- Na2YS2 (#164): DFT-r2SCAN shear elastic modulus 14 GPa, Young's modulus 36 GPa
- Li4Pt (I4/m): DFT-r2SCAN shear elastic modulus 14 GPa, Young's modulus 38 GPa
- BiSb3 (#160): DFT-r2SCAN shear elastic modulus 21 GPa, Young's modulus 52 GPa
- MgMnPd (#129): DFT-r2SCAN shear elastic modulus 36 GPa, Young's modulus 94 GPa
- Li3AgIn4Se4S4 (#160): r²SCAN+rVV10 shear elastic modulus 35 GPa, Young's modulus 88 GPa
- Mn2TiGe (#225): DFT-r2SCAN shear elastic modulus 52 GPa, Young's modulus 133 GPa
- CrTaO4 (#10): r²SCAN+U shear elastic modulus 78 GPa, Young's modulus 206 GPa [measured: CrTaO4 (alloy, P42/mnm): shear modulus 107 GPa, Young's modulus 268 GPa]
- PaCoGe (#216): DFT-r2SCAN shear elastic modulus 58 GPa, Young's modulus 155 GPa
- Mg3Sb2 (#142): DFT-r2SCAN shear elastic modulus 19 GPa, Young's modulus 50 GPa [measured: Mg3Sb2 (P-3m1): shear modulus 15.7 GPa (resonant ultrasound spectroscopy), Young's modulus 41 GPa (approximate value)]
- KUS3 (#140): DFT-r2SCAN shear elastic modulus 29 GPa, Young's modulus 73 GPa
- Tc3H (R-3c): DFT-r2SCAN shear elastic modulus 188 GPa, Young's modulus 471 GPa
- Zn8Si18O41(BO3)2 (C2): DFT-r2SCAN shear elastic modulus 33 GPa, Young's modulus 79 GPa
- LiSi3B6 (#64): DFT-r2SCAN shear elastic modulus 111 GPa, Young's modulus 263 GPa
- MgHfO2F2 (Cmmm): DFT-r2SCAN shear elastic modulus 73 GPa, Young's modulus 187 GPa
- Ba3Al2Sb4 (#58): DFT-r2SCAN shear elastic modulus 18 GPa, Young's modulus 45 GPa
- W2RuB6 (#63): DFT-r2SCAN shear elastic modulus 259 GPa, Young's modulus 611 GPa
- behierite (TaBO4): DFT-r2SCAN shear elastic modulus 171 GPa, Young's modulus 432 GPa
- GaAl(H2S)BrCl5·H2O (#4): r²SCAN+rVV10 shear elastic modulus 4 GPa, Young's modulus 11 GPa
- ilmenite-type NiMnO3 (#148): r²SCAN+U shear elastic modulus 109 GPa, Young's modulus 277 GPa
- brannerite-type ZnV2O6: r²SCAN+U shear elastic modulus 38 GPa, Young's modulus 95 GPa
- Cu12ZnAl2GeS16 (I-42m): DFT-r2SCAN shear elastic modulus 27 GPa, Young's modulus 73 GPa
- Ac2BeO4 (#14): DFT-r2SCAN shear elastic modulus 56 GPa, Young's modulus 145 GPa
- CdGa4As4S (#160): DFT-r2SCAN shear elastic modulus 40 GPa, Young's modulus 100 GPa
- Ti3Rh2SnO (#227): DFT-PBEsol shear elastic modulus 78 GPa, Young's modulus 205 GPa